Computed values

rhombohedral GaNiZnBa in R3m, No. 160 by DFT-HSE06 → computed band gap 0.00 eV
c-boron phosphide, shear strain of +4.5% between the [001] and [110] directions by EV93 → computed band gap 1.11 eV [experiment: unstrained BP (F-43m): band gap 2.1 eV (indirect)]
Ga4N2PAs in I-4 by mBEEF → computed band gap 1.28 eV
monoclinic BaSbO3 in C2/m, No. 12, constrained to the BaBiO3 lattice by SCAN → computed band gap 0.98 eV [experiment: unstrained BaSbO3 (breathing-distorted cubic perovskite, Fm-3m): smallest direct gap 2.54 eV (powder, 300 K, diffuse reflectance spectroscopy)]
trigonal V2Ag2MgBaO8 in P-3, No. 147, +2.25% uniaxial deformation along [1-100] by DFT-HSE06 → computed band gap 4.30 eV
orthorhombic Zn2HgSSe2 in Imm2, No. 44 by HISS → computed band gap 1.83 eV
tetragonal NbGaSr2O6 in I4/m, No. 87 by DFT-HSE06 → computed band gap 4.96 eV [experiment: band gap 3.8 eV (powder, diffuse reflectance)]
rhombohedral Pd2BaSi in R-3m, No. 166 by optB88-vdW → computed band gap 0.00 eV
rhombohedral LiSiNO in R3m, No. 160 by r2SCANh → computed band gap 5.62 eV
HfZrSn2O8 in C2 by RS-DDH → computed band gap 5.44 eV
Mg2LaCu in F-43m by DFT-PBEsol → computed band gap 0.00 eV
hexagonal LaInO3 (lanthanum indate) in P63/mmc, No. 194, +2.4% biaxial strain parallel to (0001) by M06 → computed band gap 3.92 eV
tetragonal ScMgNO in P4/mmm, No. 123, under 2.5 GPa by DFT-HSE06 → computed band gap 1.96 eV
monoclinic C2H3AgClN in P21/m, No. 11, under 1.5 GPa by GW (G0W0@r2SCAN) → computed band gap 5.42 eV
tetragonal ordered Mg0.5Cd0.5GeP2 in I-4, No. 82 by DFT-HSE06 → computed band gap 2.18 eV
SnGeSi6 in Amm2 by MS2 → computed band gap 0.45 eV
tetragonal Cs2SeI4 in I4/mmm, No. 139, +1.5% biaxial strain parallel to (001) by r2SCAN+D4 → computed band gap 1.78 eV
orthorhombic TiSi3C4 in Amm2, No. 38, +2.25% strain along the [010] axis, no transverse cell relaxation by GLLB-SC → computed band gap 2.51 eV
rhombohedral ordered In0.375Ga0.625P0.25As0.75 in R3m, No. 160 by r2SCANh+SOC → computed band gap 0.70 eV
monoclinic SnHgAg2S2Te2 in C2, No. 5 by DFT-HSE06 → computed band gap 0.60 eV
tetragonal Ag2MgSiTe4 in I-42m, No. 121, -1% biaxial strain parallel to (100) by B1WC → computed band gap 1.41 eV
V2Al in Cmcm, at 3 GPa by DFT-HSE06 → computed band gap 0.00 eV
D03 Fe3Ga in Fm-3m, at 6 GPa by DFT-HSE06 → computed band gap 0.00 eV
tetragonal NiO (nickel(II) oxide) in P42/mmc, No. 131 by TM → computed band gap 0.00 eV [experiment: NiO (rocksalt, Fm-3m): band gap 3.8 eV (reflectance)]
monoclinic ordered FeAl1.5Ga0.5 in C2, No. 5, -1% biaxial strain parallel to (001) by LAK → computed band gap 0.41 eV
tetragonal ZnAl2Se4 (zinc aluminum selenide) in P-42m, No. 111 by DD-r2SCANH → computed band gap 3.54 eV [experiment: ZnAl2Se4 (I-4): band gap 3.52 eV (at 13 K, by optical spectroscopy, on a single crystal)]
tetragonal ordered HgS0.5Se0.5 in I41/amd, No. 141, under 2 GPa by v2-sregTM → computed band gap 0.00 eV
rhombohedral BiHgAs in R3m, No. 160, constrained to the HgSbAs lattice by PBEsol+D3 → computed band gap 0.00 eV
Au2In2SnSb in P-4m2 by DFT-PBEsol → computed band gap 0.00 eV
cubic ZnNiPtHf in F-43m, No. 216 by DFT-PBEsol → computed band gap 0.00 eV
tetragonal Cd4BeSe5 in I-4, No. 82, constrained to the BeHg4Se5 lattice by DFT-r2SCAN → computed band gap 1.44 eV
cubic HfNH in F-43m, No. 216 by revPBE0 → computed band gap 3.77 eV